Computed values

When CuGaS2 (I-42d) is measured, the volume is 18.72 Å³/atom (diffraction). We ran DFT (LDA) on chalcopyrite CuGaS₂ and found that its atomic volume is 17.9 Å3/atom.
When Pb4 S4 Sn1 Te1 [Cm, no. 8] is calculated with MACE-MPA-0 (machine-learned potential), the atomic volume is 28.7 Å3/atom.
Experiment gives In2Ge2O7 (C2/m) a volume of 12.54 Å³/atom (diffraction). When thortveitite-type In2Ge2O7 [C2/m] is calculated with SevenNet-l3i5+D3(BJ) (machine-learned potential), the atomic volume is 13.3 Å3/atom.
When Ag1 Ga1 S1 Se1 [I2₁2₁2₁, no. 24] is calculated with DFT-PBEsol, the atomic volume is 22.5 Å3/atom.
When Ge2 Sb2 Te5 [Cm, no. 8] is calculated with DFT-PBEsol, the atomic volume is 29.9 Å3/atom.
When Al1 In2 N6 Sc3 [C2/m, no. 12] is calculated with DFT (LDA), the atomic volume is 11.0 Å3/atom.
We ran DFT-PBEsol on Al1 As2 Ga1 In2 Sb2 [Pmm2, no. 25] and found that its atomic volume is 28.5 Å3/atom.
We ran DFT-r2SCAN on Ba2 Hf1 O9 Sr1 Ti2 [Cmmm, no. 65] and found that its atomic volume is 13.1 Å3/atom.
When Hf1 S2 Se2 Ti1 [Pm, no. 6] is calculated with PBE+D3(BJ), the atomic volume is 21.1 Å3/atom.
We ran DFT-PBEsol on Ge2 Sb2 Se5 [Cm, no. 8] and found that its atomic volume is 25.4 Å3/atom.
Measurements on Ba3 O5 Si1 (I4/mcm) find a volume of 16.62 Å³/atom (diffraction). When Ba3 O5 Si1 [I4/mcm, no. 140] is calculated with rigid-ion Morse (force field), the atomic volume is 17.0 Å3/atom.
Measurements on F1 O2 Rb1 S1 (P21/m) find a volume of 19.16 Å³/atom (diffraction). We ran DFT-PBEsol on F1 O2 Rb1 S1 [P2₁/m, no. 11] and found that its atomic volume is 19.1 Å3/atom.
We ran SevenNet-l3i5 (machine-learned potential) on C5 Ta1 Zr4 [I4/mmm, no. 139] and found that its atomic volume is 12.8 Å3/atom.
We ran PET-MAD-S 1.6 (machine-learned potential) on Ag2 La1 Mg1 [Fm-3m, no. 225] and found that its atomic volume is 23.6 Å3/atom.
When rock-salt MgSe [Fm-3m, no. 225] is calculated with SCAN, the atomic volume is 20.4 Å3/atom.
We ran PET-MAD-S 1.6 (machine-learned potential) on As2 B3 In1 P2 [P1, no. 1] and found that its atomic volume is 15.5 Å3/atom.
When Bi1 Na1 O6 Ti2 [C2/m, no. 12] is calculated with SevenNet-l3i5 (machine-learned potential), the atomic volume is 15.7 Å3/atom.
When Ge2 N4 Sn1 [P2₁/m, no. 11] is calculated with SevenNet-l3i5 (machine-learned potential), the atomic volume is 14.2 Å3/atom.
When Ge1 Hf1 O8 Si2 [I-4m2, no. 119] is calculated with SevenNet-l3i5 (machine-learned potential), the atomic volume is 10.4 Å3/atom.
In experiments on Cu3 Sb1 Se4 (I-42m), the volume is 22.59 Å³/atom (diffraction). When Cu3 Sb1 Se4 [Fmm2, no. 42] is calculated with MACE-MPA-0 (machine-learned potential), the atomic volume is 23.6 Å3/atom.
As measured, Ta5As4 (I4/m) has a volume of 18.29 Å³/atom (diffraction). We ran DFT-PBEsol on Ta5As4 [I4/m] and found that its atomic volume is 18.0 Å3/atom.
Measurements on Ag (Fm-3m) find a volume of 17.06 Å³/atom (diffraction). We ran vdW-DF on Ag and found that its atomic volume is 19.4 Å3/atom.
When Cd4 Se3 Te1 [P-43m, no. 215] is calculated with PET-MAD-S 1.6 (machine-learned potential), the atomic volume is 30.4 Å3/atom.
When Bi2 S1 Se2 [Pnma, no. 62] is calculated with DFT-r2SCAN, the atomic volume is 28.9 Å3/atom.